DFT results

Formula & Space group & Case & Theory & Remark & Result & experiment \\
\hline
GeSi$_3$C$_3$Sn & P3m1 & (11$\bar{2}$0) face, 6.7 Å thin film & r2SCAN meta-GGA & - & EA 4.13 eV & - \\
CaMn$_2$P$_2$ & P$\bar{3}$m1 & (11$\bar{2}$0) face, 7.5 Å thin film & PET-OMat-S (machine-learned potential) & - & E$_{surf}$ 1.14 J m-2 & - \\
Ba$_2$CaPbO & P4/mmm & - & DFT (PBE) & - & DOS near E$_F$ (about ±0.4 eV) 0.259 states/eV per atom; modulus of rigidity (Hill average) 24.77 GPa; Young's modulus E in the Hill approximation 61.02 GPa & - \\
In$_2$GaAs$_3$ & P3m1 & - & DFT-LDA & doubtful: it includes the strain energy of another functional's geometry & E$_{form}$ -0.22 eV/atom & - \\
BaTeS$_2$ & P$\bar{4}$2$_1$m & (100) face, 14.4 Å thin film & HSE06@PBE & - & EA 3.74 eV & - \\
W & Im-3m & - & SCAN & - & DOS near E$_F$ (about ±0.2 eV) 0.400 states/eV per atom; mean magnitude of the group velocity on the Fermi surface 9.124 10⁵ m/s & - \\
Pt$_6$STe$_5$ & Cm & (010) face, 17.5 Å thin film & DFT (PBEsol) & - & WF 4.83 eV & - \\
Hf4Ti2C3N3 & C2/m & B substituting for C (next to 2 Hf and 4 Ti), 11.1% B & DFT (PBEsol) & - & unit-cell edge length a 10.50 angstrom; cell parameter along the b axis 3.167 angstrom; lattice constant c 8.960 angstrom; average nearest-neighbor distance at the 6-coordinate dopant site 2.230 angstrom; lattice volume change on a per-atom basis 0.582 % & - \\
δ-TaNi$_3$ & - & (100) face, 8.5 Å thin film & EAM (force field) & - & E$_{surf}$ 2.09 J m-2 & - \\
TiGeSi & Fdd2 & (110) face, 8.5 Å thin film & r2SCAN meta-GGA & - & WF 4.28 eV & - \\
Sc2Ge2S5 & - & sheet & DFT (PBEsol) & - & EA 5.07 eV & - \\
ordered PtS$_{0.75}$Se$_{1.25}$ & P3m1 & phosphorus-on-sulfur substitution (site 1 of 3), 1 out of 9 & rev-vdW-DF2 & - & substitutional energy 0.08 eV & - \\
TiNbN$_2$ & P$\bar{6}$m2 & (11$\bar{2}$0) face, 7.3 Å thin film & r2SCAN meta-GGA & - & calculated VBM–CBM gap 0.00 eV & - \\
MnPtSeS$_3$ & - & isolated sheet & HSEsol & - & largest local magnetic moment (spin contribution) 3.505 μB & - \\
β-AlGaO$_3$ & - & (100) face, 5.9 Å thin film & DFT (PBE) & - & ionisation energy 6.83 eV & - \\
CdCl2-type nickel chloride & - & isolated sheet, 3-layer stack & r2SCAN meta-GGA & - & magnetization M 0.67 Bohr magnetons per atom & - \\
Ga$_2$AlN$_3$ & I$\bar{4}$m2 & - & AM05 & - & atomic volume 11.2 Å³/atom & - \\
ordered BiOI$_{0.5}$Br$_{0.5}$ & Pmn2$_1$ & - & r2SCAN meta-GGA & - & low-frequency dielectric constant 31.2 & - \\
LaCo$_2$GeSi & I4mm & (100) face, 6.0 Å thin film & PET-OMAD-S (machine-learned potential) & - & E$_{surf}$ 1.65 J m-2 & - \\
aluminum chloride & C2/m & - & rev-vdW-DF2 & - & atomic volume 22.1 Å³/atom & volume 22.09 Å³/atom (diffraction) \\
ordered Mg$_{0.25}$Zn$_{0.75}$I$_2$ & P$\bar{3}$m1 & - & DFT-LDA & - & hole effective mass (harmonic mean over directions) 0.541 m₀; modulus of rigidity (Hill average) 16.60 GPa; Young's modulus E in the Hill approximation 42.67 GPa; C$_{11}$ 72.57 GPa; C$_{12}$ 26.76 GPa; C$_{13}$ 17.31 GPa & - \\
Ba$_3$CdF$_8$ & Pm & lanthanum-on-barium substitution (site 1 of 3), 1 out of 6 & PBE+D3(BJ) & doubtful & total spin moment per cell 0.249 μB; largest local magnetic moment (spin contribution) 0.066 μB & - \\
ordered AlP$_{0.25}$As$_{0.25}$Sb$_{0.5}$ & Cm & (010) face, 8.3 Å thin film & DFT (PBEsol) & - & E$_{surf}$ 0.63 J m-2 & - \\
Fe$_3$Ni$_2$ & C2/m & - & DFT-LDA & - & DOS near E$_F$ (about ±0.2 eV) 0.995 states/eV per atom; spin polarization around the Fermi energy -63.14 %; largest local magnetic moment (spin contribution) 2.641 μB & Fe0.6Ni0.4 (alloy, Fm-3m): ordered moment 2.44 μB (polycrystal, for Fe, 298 K, disordered, neutron scattering) \\